DFT results

| compound | space group | measured | theory | remark | bulk modulus [GPa] |
|---|---|---|---|---|---|
| Y2GeCl2 | R-3m | - | rVV10 | - | 31 |
| Ta3Ag2 | I4/mmm | - | EAM (force field) | doubtful: it relaxed to a cell whose proportions differ from the given one's by over 8% | 139 |
| LaScO3 | R3c | - | DFT (PBEsol) | - | 139 |
| stannite Ag2ZnSnS4 | - | - | r2SCAN meta-GGA | - | 62 |
| ZrNb3C2N2 | P4/mmm | - | PET-OMat-S (machine-learned potential) | - | 270 |
| Ge2TeSe | P4/mmm | Ge2TeSe (alloy, R3m): bulk modulus = 43 GPa (synchrotron powder XRD in a diamond anvil cell) | DFT-LDA | - | 64 |
| PtAg2Hg2Cu3 | Pmmm | - | SevenNet-0 (machine-learned potential) | - | 121 |
| In2Ga3As2Sb3 | Imm2 | - | DFT (PBEsol) | - | 53 |
| Sc3PdGa2 | P4/mmm | - | DFT (PBEsol) | - | 97 |
| Fe3Pt2Ni | C2/m | - | EAM (force field) | - | 173 |
| Sc6TeSe | Amm2 | - | SevenNet-l3i5 (machine-learned potential) | - | 64 |
| Na2In2AsP | P-1 | - | DFT (PBEsol) | - | 32 |
| ZnCd3Ge2Pb2As8 | C2 | - | PET-MAD-S 1.6 (machine-learned potential) | - | 57 |
| Yb6O6Se2S | P-31m | - | DFT (PBEsol) | - | 134 |
| Fe2AlSi | P4/mmm | - | DFT (PBEsol) | - | 226 |
| YAlO3 | Imma | YAlO3 (Pnma): bulk modulus = 204 GPa (room-temperature measured value quoted from Poirier) | MACE-MPA-0 (machine-learned potential) | - | 179 |
| TaNbW4Mo10 | P4/mmm | - | DFT (PBEsol) | - | 284 |
| Ga4Ge2SeS | I-4 | - | r2SCAN meta-GGA | - | 64 |
| RaAs2O6 | P-31m | - | DFT (PBEsol) | - | 112 |
| ScSeS | P-1 | - | DFT (PBEsol) | - | 60 |
| Si4GeCSn2 | Pm | - | PET-OMat-S (machine-learned potential) | - | 74 |
| Cr4InAlC2 | P-6m2 | - | MACE-MPA-0 (machine-learned potential) | - | 158 |
| AgCuGa2TeSe3 | P1 | - | HSE06 hybrid DFT | - | 56 |
| Ca2Au2Mg3ZnGa2 | C2 | - | PET-MAD-S 1.6 (machine-learned potential) | - | 56 |